Simulation summary

DFT (r2SCAN) run on CoNiSi2 in P21, +2.4% biaxial strain in the (010) plane finished: maximum first-shell Ni–neighbour separation r_max = 2.804 Å, (010) out-of-plane strain = -1.941 %
DFT-LDA run on ZrP₂O₆H₂ in P3̄m1, ε_biax = +0.8% in the (0001) plane finished: me* = 0.93 m_e
r2SCAN+rVV10 run on Bi₄SSeTe₄ in R3m, +2% axial strain in the [112̄0] direction finished: cell parameter a = 4.295 Å, c = 60.44 Å, calculated density = 7.429 g/cc, mean nearest-neighbour distance = 3.023 Å, shortest bond length from S to its first coordination sphere = 3.010 Å, maximum first-shell S–neighbour separation r_max = 3.039 Å
WC run on Ag2NiAu9 in C2/m finished: density of states within about 0.4 eV of the Fermi energy = 0.420 states/eV per atom
PET-OMat-S (machine-learned potential) run on MgCo₆As₄ in P6̄m2 (remark: without LO-TO splitting) finished: highest optical phonon frequency at Γ = 313 cm^-1
DFT (r2SCAN) run on ordered CoGa₀.₈Al₀.₂ in P4/mmm, -1.5% axial strain in the [110] direction finished: volume per atom = 11.4 A^3/atom
DFT (PBEsol) run on GaAl₅P₄As₂ in Cm, ε_biax = +1% in the (001) plane finished: me* = 0.24 m_e
DFT (r2SCAN) run on Ca₂Ir₄InGe₃ in P4̄m2, -2.4% axial strain in the [001] direction finished: volume per atom = 18.6 A^3/atom
DFT (r2SCAN) run on B₂Al₄Sb₃As₃ in P3m1 finished: ΔEf = -0.12 eV per atom
vdW-DF-cx run on ordered Mg₀.₂₅Zn₀.₇₅S in P3m1 finished: hole effective mass (harmonic mean over directions) = 0.489 m_e
PET-MAD-S 1.6 (machine-learned potential) run on ZnCd₃SeTe₃ in Amm2 finished: Voigt–Reuss–Hill shear modulus = 15.90 GPa, Hill-averaged Young's modulus = 42.34 GPa, Voigt-Reuss-Hill Poisson ratio ν_VRH = 0.332, longitudinal sound velocity vl (polycrystalline) = 3.350 km s⁻¹, speed of sound (shear waves, polycrystal) = 1.681 km s⁻¹, θD from elastic constants = 177.0 K
TPSS run on CO2 in P42/mnm finished: volume per atom = 10.3 A^3/atom; vs experimental value: CO2 (Pa-3): volume = 14.82 Å³/atom (150 K, diffraction)
DFT (PBEsol) run on hexagonal GeO₂, -3% axial strain in the [0001] direction finished: me* = 0.40 m_e
MS-B86bl run on Pt₅Ni₃ in Cmmm, without spin polarization finished: density of states within about 0.4 eV of the Fermi energy = 1.652 states/eV per atom
DFT-LDA run on BiIrF₆ in R3̄ (remark: doubtful: it includes the strain energy of another functional's geometry) finished: ΔEf = -1.99 eV per atom
hybrid DFT (HSE06) run on PdAuSb₂ in P3̄m1, at 4 GPa finished: density of states within about 0.2 eV of the Fermi energy = 0.323 states/eV per atom, mean Fermi velocity ⟨vF⟩ = 9.139 10⁵ m/s